Calculated properties

## Ca3SiO (Imma, #74)
DFT-PBEsol results
calculated E_g: 0.00 eV
expt.: band gap 0.87 eV (powder, diffuse reflectance)